Simulation summary

GGA-PBE gives Bi2WO6 (space group Cmce, No. 64) (remark: doubtful) a me* of 0.34 m_e.

r2SCAN+D3(BJ) gives LaYAl2O6 (space group I-42m) (+3% biaxial strain in the (100) plane, other dimensions held) a directional harmonic mean hole mass ⟨1/mh*⟩⁻¹ of 1.007 m_e, a strain energy of 29.14 meV atom⁻¹ and an average in-plane normal stress (+ tensile, − compressive) of 13.92 GPa.

PBE+D3(BJ) gives Bi4AsTe4Cl (space group C2/m, No. 12) (-3% (100) biaxial strain) a cell volume per atom of 30.5 Å^3/atom.

r2SCAN meta-GGA gives gamma-HMnO2 (at 4 GPa) a theoretical min. direct gap of 1.287 eV.

GGA-PBE predicts that AlN (space group Fm-3m) has a cell volume per atom of 8.4 Å^3/atom. As measured, AlN (P63mc) has a volume of 10.43 Å³/atom (diffraction).

revPBE predicts that CoNi2Fe2 (space group I4/mmm, No. 139) (lattice parameters set to CoNi2Al2 values) has a N(E) within ~0.2 eV of EF of 0.895 states/eV per atom, a spin polarization P close to the Fermi level of -64.22 % and a maximum atom-resolved spin moment of 2.881 μB.

vdW-DF-C09 predicts that PbSnSb2 (space group R3m, No. 160) (at 3 GPa) has a cell volume per atom of 35.1 Å^3/atom.

PBE+D3(BJ) gives WMo3Te8 (space group Pm) (-0.5% uniaxial strain along [010]) a N(E) within ~0.4 eV of EF of 0.356 states/eV per atom, a strain energy of 0.223 meV atom⁻¹ and a uniaxial stress σ (positive in tension) of -0.486 GPa.

GGA-PBEsol predicts that AlBN2 (space group R3m, No. 160) (+1% (0001) biaxial strain) has a lowest optical-branch frequency at the BZ center (negative for an imaginary mode) of 300.8 cm^-1.

rev-vdW-DF2 gives ordered WS0.5Se1.5 (space group Pmn2_1, No. 31) (+3.6% [100]/[010] shear strain) a strain energy of 1.306 meV atom⁻¹ and a shear stress of 0.556 GPa.

GGA-PBE predicts that Sn2GeSi (space group C2/m) (+1.5% biaxial strain in the (100) plane) has a longest Sn bond length in the first coordination shell of 2.885 Å and an out-of-plane strain ε⊥ for the (100) orientation of -0.617 %.

r2SCAN meta-GGA predicts that CaCu5-type YCu5 (-1% (0001) biaxial strain) (remark: doubtful: the average over energy may be far from the value at the Fermi level itself, and can even change the other way) has a N(E) within ~0.2 eV of EF of 0.505 states/eV per atom.

PET-OMat-S (machine-learned potential) gives HfCu2Al (space group P4mm) a cell volume per atom of 15.1 Å^3/atom.

MS2 predicts that TiScO3 (space group R3c, No. 161) has a N(E) within ~0.2 eV of EF of 0.171 states/eV per atom, a spin polarization P close to the Fermi level of 93.87 % and a maximum atom-resolved spin moment of 0.770 μB.

DFT-LDA predicts that CrAsO4 (space group Cmcm, No. 63) (remark: not the ground state; doubtful: it includes the strain energy of another functional's geometry) has a ΔHf of -1.65 eV/atom. In the lab, CrAsO4 (phase not stated) shows a formation enthalpy of -1062.1 kJ/mol, or -1.8347 eV/atom (298.15 K).

GGA-PBE gives TaNb2Mn3B3 (space group Pmma) a ΔHf of -0.56 eV/atom.

GGA-PBE gives orthorhombic tridymite (SiO2) (space group C222_1, No. 20) a lowest optical-branch frequency at the BZ center (negative for an imaginary mode) of 46.88 cm^-1, an average electronic part of the relative permittivity of 2.192 and a polarization-averaged long-wavelength refractive index of 1.481. In experiments on SiO2 (amorphous), the electronic permittivity is 2.25. In experiments on SiO2 (quartz, P3121), the refractive index is 1.553 (at 589.3 nm, 293 K).

Stillinger-Weber (force field) gives ordered Cd0.4Hg0.6Se0.6Te0.4 (space group R3m, No. 160) a cell volume per atom of 30.2 Å^3/atom.

PET-MAD-S 1.6 (machine-learned potential) gives WCuAl4 (space group Cmme, No. 67) a ΔHf of 0.05 eV/atom.

SevenNet-l3i5+D3(BJ) (machine-learned potential) gives ordered MgHf0.5Zr0.5O3 (space group P4/mmm, No. 123) a cell volume per atom of 13.6 Å^3/atom.

r2SCAN+D3(BJ) gives orthorhombic WTe2 (+1.5% [010]/[100] shear strain) a N(E) within ~0.4 eV of EF of 0.245 states/eV per atom.

r2SCAN+D3(BJ) gives SnP2 (space group P2_1/m, No. 11) (remark: doubtful: it includes the strain energy of another functional's geometry) a ΔHf of 0.11 eV/atom.

SevenNet-0 (machine-learned potential) gives ordered Cd0.75Zn0.25O (space group P-43m, No. 215) a cell volume per atom of 15.8 Å^3/atom.

PBE+U predicts that KMnPO4 (space group P-1) has a ΔHf of -2.60 eV/atom.

HSE06@PBE predicts that Rb2SiF6 (space group Fm-3m) (+0.5% uniaxial strain along [111]) has a theoretical Eg of 9.56 eV.

PBE+D3(BJ) gives BiTaTe4 (space group P2/m, No. 10) a unit-cell parameter a of 6.210 Å, a unit-cell edge length b of 3.915 Å, a c lattice constant of 7.481 Å, a ρ of 8.230 g/cc, a mean distance to the closest neighbouring atom of 2.843 Å and a β angle of the conventional unit cell of 92.92 deg.

GGA-PBE gives CePbGa2O6 (space group R32, No. 155) a ΔHf of -2.02 eV/atom.

GGA-PBEsol predicts that ordered Cs0.5K0.5SnCl3 (space group P4/mmm, No. 123) (lattice parameters set to CsRbSn2Cl6 values) has a mean distance to the closest neighbouring atom of 2.966 Å and a K-site bond length averaged over the 12 nearest neighbours of 3.849 Å.

vdW-DF predicts that Co2Ag3Cu11 (space group P3m1, No. 156) has a net spin moment of 0.19 μB per atom.

MACE-MPA-0 (machine-learned potential) predicts that LiPt (space group Pm-3m, No. 221) has a cell volume per atom of 12.9 Å^3/atom. As measured, LiPt (P-6m2) has a volume of 13.62 Å³/atom (diffraction).

r2SCAN meta-GGA predicts that AuSn8Sb (space group C222, No. 21) (+1.5% (001) biaxial strain) has a longest Au bond length in the first coordination shell of 2.962 Å and an out-of-plane strain ε⊥ for the (001) orientation of -1.524 %.

WC+SOC gives CsNaMgSe2 (space group P-4m2) a theoretical Eg of 1.32 eV.